Calculated properties

ordered BaZr0.5Ti0.5O3 (P4mm) / PBE / unit-cell parameter a: 5.802 angstrom / lattice constant c: 4.243 angstrom
ordered SrSe0.5S0.5 (P4/mmm) / PBE / unit-cell parameter a: 4.375 angstrom / lattice constant c: 6.188 angstrom
TiTaGe2Si2 (C2), Nb_{Ta} center, 1 in 6 / PBEsol / unit-cell parameter a: 4.869 angstrom / cell length b: 8.419 angstrom / lattice constant c: 4.980 angstrom / average distance from the dopant site to its 14 nearest neighbors: 2.882 angstrom / ΔV_atom/V_atom: 0.049 %
Mo4STe7 (P3m1), Cl substituting for Te (site 1 of 7), 14.3% Cl / rev-vdW-DF2 / unit-cell parameter a: 3.443 angstrom / lattice constant c: 27.55 angstrom / average distance from the dopant site to its 3 nearest neighbors: 2.613 angstrom / ΔV_atom/V_atom: -2.959 %
gamma-Ge3N4 (Fd-3m), Al substituting for Ge (4-fold site), 1 in 12 / LDA / unit-cell parameter a: 8.184 angstrom / average distance from the dopant site to its 4 nearest neighbors: 1.897 angstrom / ΔV_atom/V_atom: 0.317 %
FeB-type HfSi / r²SCAN / unit-cell parameter a: 6.862 angstrom / cell length b: 3.770 angstrom / lattice constant c: 5.221 angstrom; vs measured: a = 6.889, b = 3.772, c = 5.223 Å (diffraction, on the paper's own axes)
Co3NiFe8 (Pm-3m), In_{Fe} center, 1 in 16 / PBEsol / unit-cell parameter a: 5.428 angstrom / average distance from the dopant site to its 4 nearest neighbors: 2.476 angstrom / ΔV_atom/V_atom: 2.421 %
VTaC2 (P-6) / PBEsol / unit-cell parameter a: 4.988 angstrom / lattice constant c: 5.828 angstrom / D_calc: 10.15 g cm⁻³ / average nearest-neighbour interatomic distance: 2.059 angstrom / average distance between V and its 6 nearest neighbours: 2.057 angstrom
RhCo3 (P-6m2) / PBEsol / unit-cell parameter a: 2.553 angstrom / lattice constant c: 8.075 angstrom / D_calc: 10.19 g cm⁻³ / average nearest-neighbour interatomic distance: 2.461 angstrom / average distance between Co and its 12 nearest neighbours: 2.515 angstrom
ordered TiCoSb0.25As0.75 (P-43m), Nb_{Ti} center (site 1 of 2), 1 in 8 / r²SCAN / unit-cell parameter a: 5.658 angstrom / average distance from the dopant site to its 4 nearest neighbors: 2.458 angstrom / ΔV_atom/V_atom: 0.770 %
PtPd3Ge2Si2 (Pm), Sn substituting for Ge (site 1 of 2), 25% Sn / r²SCAN / unit-cell parameter a: 5.733 angstrom / cell length b: 3.603 angstrom / lattice constant c: 6.207 angstrom / average distance from the dopant site to its 8 nearest neighbors: 2.745 angstrom / ΔV_atom/V_atom: 2.900 %
A15 V3Al, Ga_{Al} center, 25% Ga / PBEsol / unit-cell parameter a: 4.758 angstrom / average distance from the dopant site to its 12 nearest neighbors: 2.667 angstrom / ΔV_atom/V_atom: -0.397 %
Y2Ni2Ge (Immm) / r²SCAN / unit-cell parameter a: 4.123 angstrom / cell length b: 5.249 angstrom / lattice constant c: 8.380 angstrom / D_calc: 6.735 g cm⁻³ / average nearest-neighbour interatomic distance: 2.641 angstrom / shortest interatomic distance: 2.479 angstrom
CoAl (R-3m) / PBEsol / unit-cell parameter a: 2.682 angstrom / lattice constant c: 11.50 angstrom
hexagonal-diamond Ge (P63/mmc), As substituting for Ge, 1 in 36 / PBEsol / unit-cell parameter a: 4.016 angstrom / lattice constant c: 6.610 angstrom / average distance from the dopant site to its 4 nearest neighbors: 2.507 angstrom / ΔV_atom/V_atom: 0.462 %
ordered Sn0.2Si0.8C (I-4m2) / PBE / unit-cell parameter a: 3.187 angstrom / lattice constant c: 22.70 angstrom / D_calc: 4.192 g cm⁻³ / average nearest-neighbour interatomic distance: 1.934 angstrom / average distance between Sn and its 4 nearest neighbours: 2.135 angstrom
ordered W0.25Mo0.75S1.5Se0.5 (P3m1), As_{S} center (site 4 of 6), 1 in 18 / PBE+D3(BJ) / unit-cell parameter a: 3.188 angstrom / lattice constant c: 24.36 angstrom / average distance from the dopant site to its 3 nearest neighbors: 2.536 angstrom / ΔV_atom/V_atom: -0.046 %
ordered AlP0.2As0.6Sb0.2 (Cm) / r²SCAN / unit-cell parameter a: 21.07 angstrom / cell length b: 4.053 angstrom / lattice constant c: 5.730 angstrom / D_calc: 3.613 g cm⁻³ / average nearest-neighbour interatomic distance: 2.446 angstrom / lattice parameter β (conventional cell): 105.8 deg
Mg3ZnS4 (P-6m2) / PBEsol / unit-cell parameter a: 4.220 angstrom / lattice constant c: 10.57 angstrom
ordered In0.2Ga0.4Al0.4P (Imm2) / PBEsol / unit-cell parameter a: 3.910 angstrom / cell length b: 3.914 angstrom / lattice constant c: 27.73 angstrom / D_calc: 3.623 g cm⁻³ / average nearest-neighbour interatomic distance: 2.383 angstrom / shortest interatomic distance: 2.362 angstrom
Al7P2As5 (R3m), Sn_{Al} center (site 1 of 7), 1 in 21 / r²SCAN / unit-cell parameter a: 3.994 angstrom / lattice constant c: 68.34 angstrom / average distance from the dopant site to its 4 nearest neighbors: 2.631 angstrom / ΔV_atom/V_atom: 1.447 %
ordered In0.5Ga0.5S0.125Se0.875 (P3m1) / PBE+D3(BJ) / unit-cell parameter a: 3.870 angstrom / lattice constant c: 32.62 angstrom
Nb (Im-3m), Zr substituting for Nb, 1 in 32 / PBEsol / unit-cell parameter a: 3.280 angstrom / average distance from the dopant site to its 8 nearest neighbors: 2.890 angstrom / ΔV_atom/V_atom: 0.664 %
Sc3InAl2N6 (Cm) / PBEsol / unit-cell parameter a: 15.95 angstrom / cell length b: 3.100 angstrom / lattice constant c: 5.389 angstrom / D_calc: 5.128 g cm⁻³ / average nearest-neighbour interatomic distance: 2.138 angstrom / lattice parameter β (conventional cell): 109.6 deg
TaWMoP3 (Amm2) / PBEsol / unit-cell parameter a: 3.214 angstrom / cell length b: 3.237 angstrom / lattice constant c: 16.88 angstrom
ordered CdS0.75Te0.25 (R-3m) / r²SCAN / unit-cell parameter a: 3.954 angstrom / lattice constant c: 39.22 angstrom / D_calc: 6.319 g cm⁻³ / average nearest-neighbour interatomic distance: 2.775 angstrom / shortest interatomic distance: 2.742 angstrom
Ge3Si3N8 (R3) / LDA / unit-cell parameter a: 9.341 angstrom / lattice constant c: 5.736 angstrom
Mg3Au (P6_3/mmc), Hg_{Au} center, 1 in 8 / PBE / unit-cell parameter a: 4.720 angstrom / lattice constant c: 8.561 angstrom / average distance from the dopant site to its 11 nearest neighbors: 2.992 angstrom / ΔV_atom/V_atom: 0.984 %
TiCoNiSi6 (P3m1) / PBEsol / unit-cell parameter a: 3.667 angstrom / lattice constant c: 10.76 angstrom
ordered WS1.5Se0.5 (P3m1), vanadium dopant on a W site (site 2 of 4), 8.33% V / PBE+D3(BJ) / unit-cell parameter a: 3.186 angstrom / lattice constant c: 24.36 angstrom / average distance from the dopant site to its 6 nearest neighbors: 2.408 angstrom / ΔV_atom/V_atom: -0.752 %
Na4IrO4 (I4/m) / PBEsol / unit-cell parameter a: 7.095 angstrom / lattice constant c: 4.705 angstrom / D_calc: 4.882 g cm⁻³ / average nearest-neighbour interatomic distance: 2.083 angstrom / shortest interatomic distance: 1.910 angstrom; vs measured: a = 7.184, c = 4.725 Å (tetragonal, 300 K, powder XRD)
LiPt6Zn (P4/mmm) / PBEsol / unit-cell parameter a: 3.854 angstrom / lattice constant c: 7.702 angstrom